Task: estimate the rVV10 result for Sn2GeZnO4 in Pm, monoclinic.
Answer: energy of formation -1.3 eV per atom

Q: What does LDA+SOC give for a 2D sheet of HfTiSiGeTe8 (remark: doubtful: it includes the strain energy of another functional's geometry)?
A: The energy of formation is -0.3 eV per atom.

Q: What does DFT-LDA give for a 2D sheet of InSe in R3m, rhombohedral (thickness 1 layer) (remark: doubtful: it includes the strain energy of another functional's geometry)?
A: The energy of formation is -0.4 eV per atom.

Q: What does PET-MAD-S 1.6 (machine-learned potential) give for Ga6AsP2Sb3 in P31m, trigonal?
A: The energy of formation is -0.3 eV per atom.

Q: What does r²SCAN give for AgMg2GaS4 in Pmn21?
A: The energy of formation is -1.2 eV per atom.

Q: What does RPBE give for Cs2Mg2Br3I3 in P-6m2, hexagonal?
A: The energy of formation is -1.5 eV per atom.

Q: What does r²SCAN give for SnPb3Ge4Si4 in Cm, monoclinic?
A: The energy of formation is 0.2 eV per atom.

Task: estimate the RPBE result for Ge4HfSn2SiO16 in P1 (remark: doubtful: it includes the strain energy of another functional's geometry).
Answer: energy of formation -1.8 eV per atom

Task: estimate the GGA-PBE result for Y2ScAlO6 in R-3.
Answer: energy of formation -3.4 eV per atom

Q: What does PET-OMat-S+D3(BJ) (machine-learned potential) give for a sheet of HfSnS2Se2 in Pm (1 layer)?
A: The energy of formation is -0.9 eV per atom.

Q: What does PW91 give for Sn2HfGeN4 in Cm, monoclinic (remark: doubtful: it includes the strain energy of another functional's geometry)?
A: The energy of formation is -0.3 eV per atom.

Task: estimate the PET-OMat-S+D3(BJ) (machine-learned potential) result for Ge2Sn3SiN8 in Pm, monoclinic.
Answer: energy of formation -0.1 eV per atom

Q: What does GGA-PBE give for Zr4PtPd3Si4 in Pm, monoclinic?
A: The energy of formation is -1.1 eV per atom.

Q: What does PET-OMAD-S (machine-learned potential) give for Nb3W3C5 in Cm?
A: The energy of formation is -0.3 eV per atom.

Q: What does r²SCAN give for In4NAs2Sb in Pmm2, orthorhombic?
A: The energy of formation is -0.1 eV per atom.

Q: What does PET-MAD-S 1.6 (machine-learned potential) give for SnS2 in Fd-3m, cubic?
A: The energy of formation is -0.5 eV per atom.
Measurements on SnS2 (P-3m1) find a formation enthalpy of -153 kJ/mol.

Task: estimate the r²SCAN result for In2Ga2BAlAs6 in Cm, monoclinic (remark: doubtful: it includes the strain energy of another functional's geometry).
Answer: energy of formation -0.3 eV per atom

Task: estimate the GGA-PBEsol result for Hf3ZrN4 in Pm-3m, cubic.
Answer: energy of formation -2.0 eV per atom

Task: estimate the r²SCAN result for HfNbSe4 in P2/m, monoclinic (remark: doubtful: it includes the strain energy of another functional's geometry).
Answer: energy of formation -1.2 eV per atom

Task: estimate the DFT-LDA result for ScAlN2 in Pmn21, orthorhombic (remark: doubtful: it relaxed to a cell whose proportions differ from the given one's by over 8%).
Answer: energy of formation -1.9 eV per atom

Q: What does MACE-MPA-0 (machine-learned potential) give for a 2D sheet of Janus PtSSe (thickness 1 layer) (remark: doubtful: it includes the strain energy of another functional's geometry)?
A: The energy of formation is -0.3 eV per atom.

Q: What does PBE+D3 give for zinc blende InSb in F-43m, cubic?
A: The energy of formation is -0.1 eV per atom.
Experiment gives InSb (F-43m) a formation enthalpy of -30.5 kJ/mol (cubic, 298 K).

Q: What does WC give for L12 Ag3Au in Pm-3m?
A: The energy of formation is 0.0 eV per atom.

Task: estimate the GGA-PBEsol result for TiO2(B) in C2/m (remark: doubtful: it includes the strain energy of another functional's geometry).
Answer: energy of formation -3.1 eV per atom
In the lab, TiO2 (phase not stated) shows a formation enthalpy of -939.7 kJ/mol (298.15 K).

Q: What does r²SCAN give for K2Ag8Te3Se3 in Pmm2, orthorhombic (remark: doubtful: it includes the strain energy of another functional's geometry)?
A: The energy of formation is -0.4 eV per atom.

Task: estimate the GGA-PBE result for Zr4C3N in Pm-3m, cubic.
Answer: energy of formation -1.3 eV per atom

Task: estimate the GGA-PBE result for Ba2CaPbNb4O12 in I4/mmm, tetragonal (remark: doubtful: it includes the strain energy of another functional's geometry).
Answer: energy of formation -2.6 eV per atom

Task: estimate the SevenNet-0 (machine-learned potential) result for 2H-TaS2 (remark: doubtful: it includes the strain energy of another functional's geometry).
Answer: energy of formation -1.0 eV per atom
When TaS2 (P63/mmc) is measured, the formation enthalpy is -354 kJ/mol (powder, Kubaschewski's thermochemical tables).

Task: estimate the GGA-PBEsol result for LiAg3 in Pm-3m.
Answer: energy of formation -0.1 eV per atom

Q: What does GGA-PBEsol give for MnBiFe2O6 in R3, rhombohedral (remark: not the ground state)?
A: The energy of formation is -1.2 eV per atom.

Q: What does PET-OMat-S+D3(BJ) (machine-learned potential) give for CdZn2Se3 in P3m1, trigonal?
A: The energy of formation is -0.6 eV per atom.

Task: estimate the GGA-PBEsol result for Cr2TaNbO8 in C222, orthorhombic (remark: doubtful: it includes the strain energy of another functional's geometry).
Answer: energy of formation -2.4 eV per atom